rhombohedral AsBInP in R3m, No. 160 | MACE-MPA-0 (machine-learned potential) | mean atomic volume: 20.2 Å³/atom
2H-Se2W, at 6 GPa | LDA | calculated min. direct gap: 1.487 eV; vs observed: Se2W (2H, P63/mmc) at ambient pressure: smallest direct gap = 1.73 eV
AlMn in P4/mmm | PBEsol (remark: not the ground state) | electronic DOS in a window of about ±0.4 eV centered on the Fermi energy: 1.403 states/eV per atom | maximum zone-centre phonon frequency ω_max of the modelled cell: 382.5 cm⁻¹ | maximum site-projected spin moment: 1.613 μ_B; vs observed: AlMn (τ, P4/mmm): ordered moment = 1.94 μB (for Mn)
cubic ordered ZnTe0.75Se0.25 in P-43m, No. 215 | revTPSS | mean atomic volume: 26.8 Å³/atom
Mg4S2SeTe in P3m1, -4.5% biaxial strain in the (0001) plane | SCAN | calculated energy gap: 1.45 eV
monoclinic Al3BiO6 in Pm, No. 6 | rSCAN | calculated min. direct gap: 0.715 eV
orthorhombic GaN7Sc6 in Immm, No. 71, +1% biaxial strain in the (100) plane | PBEsol | E_strained − E_unstrained: 3.077 meV atom⁻¹ | direction-averaged in-plane stress σip (positive for tension): 4.666 GPa
orthorhombic AsB4N3 in Pmm2, No. 25 | PBE | electronic DOS in a window of about ±0.2 eV centered on the Fermi energy: 0.037 states/eV per atom
orthorhombic ordered Ta0.25Nb0.75As0.25P0.75 in Pmm2, No. 25, -0.75% uniaxial strain along [100] | RPBE (remark: doubtful) | electronic DOS in a window of about ±0.2 eV centered on the Fermi energy: 0.119 states/eV per atom
trigonal ordered Cd0.5Hg0.5Se in P3m1, No. 156, -1.5% biaxial strain in the (11-20) plane | Stillinger-Weber (force field) (remark: without LO-TO splitting) | ω_max(Γ): 253 cm⁻¹
α-W | r2SCAN | electronic DOS in a window of about ±0.2 eV centered on the Fermi energy: 0.403 states/eV per atom | ⟨vF⟩: 8.714 10⁵ m/s | modulus of rigidity (Hill average): 159.6 GPa | E_VRH: 412.6 GPa | C11: 572.3 GPa | C12: 209.9 GPa; vs observed: shear modulus = 160 GPa (isotropic-solid value), Young's modulus = 400 GPa (wire), C11 = 501 GPa (bcc, single crystal, 298 K), C12 = 199 GPa (single crystal, 298 K)
monoclinic ordered Sn0.125Ge0.875 in Cm, No. 8, at 1 GPa | GFN1-xTB (tight binding) | mean atomic volume: 24.8 Å³/atom
3R-GaSe, -1% biaxial strain in the (0001) plane | PBE0@PBE (remark: doubtful: the step to a band edge, which was taken from another method's bands, may not hold here) | calculated energy gap: 2.28 eV; vs observed: unstrained GaSe (R3m): band gap = 2.1 eV (Photoluminescence)
Te2W, 2D form | HSE06 | IP: 5.01 eV
ordered In0.5Ga0.5S, 2D form, on the lattice of InGaSe2 | HSE06 (remark: doubtful) | IP: 6.72 eV
L10 AuCu in P4/mmm, No. 123 | PBE | ρ0 × λ (∥ c): 9.141 10⁻¹⁶ Ω m²
1T-NbSe2 in P-3m1, No. 164, -1.5% biaxial strain in the (0001) plane | PBE+D3(BJ) | mean atomic volume: 20.2 Å³/atom; vs observed: unstrained NbSe2 (P-6m2): volume = 21.56 Å³/atom (diffraction)
monoclinic Ge2Ni3Zn3 in Pm, No. 6, +1.5% biaxial strain in the (001) plane, other dimensions held | PET-OMat-S (machine-learned potential) | E_strained − E_unstrained: 4.736 meV atom⁻¹ | direction-averaged in-plane stress σip (positive for tension): 3.730 GPa
Zr5HfCN5 in P3m1, +3% uniaxial strain along [1-100] | PBEsol | mean strain normal to the load axis: -0.741 %
t-Te | PBEsol | mean atomic volume: 31.7 Å³/atom; vs observed: volume = 33.77 Å³/atom (diffraction)
cubic BaNbO3 | PBE | electronic DOS in a window of about ±0.2 eV centered on the Fermi energy: 0.248 states/eV per atom
V3Mo3C4 in Amm2 | PBE | maximum site-projected spin moment: 0.000 μ_B
GaAlO3 in Pm-3m | r2SCAN | mean atomic volume: 9.5 Å³/atom
monoclinic B4Co2FeNi in Pm, No. 6 | PBEsol | formation enthalpy: -0.45 eV atom⁻¹